| compound | symmetry | system | functional | computed energy gap [eV] | experiment |
|---|---|---|---|---|---|
| inverse spinel NiFe2O4 | Imma | on the r2SCAN+U structure | hybrid DFT (HSE06) | 2.60 | - |
| bixbyite Lu2O3 | - | - | PBE0 | 6.03 | band gap 5.8 eV (cubic) |
| BaNiF4 | Cmc21 | - | r2SCAN+rVV10 | 3.21 | - |
| Fe2Mo3O8 | P63mc | - | B3LYP | 2.30 | band gap 1.0 eV (polar hexagonal A2Mo3O8 (kamiokite type), single crystal, optical transmittance) |